With r2SCAN+rVV10, we obtain for MoW3Se4S4 (P-6m2, #187) a vibrational free energy F_vib at T = 50 K of 44 meV atom⁻¹, a vibrational free energy F_vib at T = 100 K of 42 meV atom⁻¹, a vibrational free energy F_vib at T = 200 K of 29 meV atom⁻¹, a vibrational free energy F_vib at T = 298 K of 7 meV atom⁻¹, a vibrational free energy F_vib at T = 600 K of -102 meV atom⁻¹ and a vibrational free energy F_vib at T = 1000 K of -305 meV atom⁻¹.
Calculations on Mg2SnS4 (Pnma) (at 600 K) with DFT (r2SCAN) yield a lattice heat conductivity of 1.5 W/(m·K), a κL (isotopically pure) of 1.5 W/(m·K), a polycrystalline lattice thermal conductivity (100 nm grain size) of 1.2 W/(m·K), a lattice component of thermal diffusivity of 0.80 mm²/s, a constant-volume volumetric heat capacity ρc_v of 1.84 MJ/(m³ K) and a heat-capacity-weighted anharmonic phonon linewidth as a percentage of frequency of 5.4.
Calculations on Ag2MgCr2O8 (Amm2) with DFT (r2SCAN) yield a largest phonon frequency in the Brillouin zone of 987 cm^-1, a highest LO phonon frequency at Γ of 985 cm^-1, an average phonon frequency ⟨ω⟩ of 361 cm^-1, a first-moment Debye temperature of 692 K, a largest phonon band gap of 226 cm^-1 and a zero-point vibrational energy of 67.1 meV atom⁻¹.
With r2SCAN + spin-orbit coupling, we obtain for conduction-band electrons in Ta2SnO6 (C2/m, #12) a maximum power factor divided by relaxation time at room temperature of 10 ×10¹⁰ W/(m K² s), a maximum power factor divided by relaxation time at 600 K of 23 ×10¹⁰ W/(m K² s) and a maximum power factor divided by relaxation time at 900 K of 32 ×10¹⁰ W/(m K² s).
Calculations on BaBPO5 (P3_121, #152) with DFT (r2SCAN) yield an average volume per atom of 12.9 Å3/atom. Experiment gives it a volume of 12.92 Å³/atom (diffraction).
Calculations on KPb2Cl5 (P21/c) with r2SCAN+rVV10 yield a K-projected mean phonon frequency of 102 cm^-1, a Pb-projected mean phonon frequency of 62 cm^-1 and a Cl-projected mean phonon frequency of 139 cm^-1.
With DFT (r2SCAN), we obtain for monoclinic Cu2SiS3 a heat capacity per unit mass at room temperature of 0.527 J/(g K).
Calculations on Fe3YSr2O8 (P4/mmm, #123) with r2SCAN+U (remark: without LO-TO splitting) yield a top zone-centre optical mode of 723 cm^-1.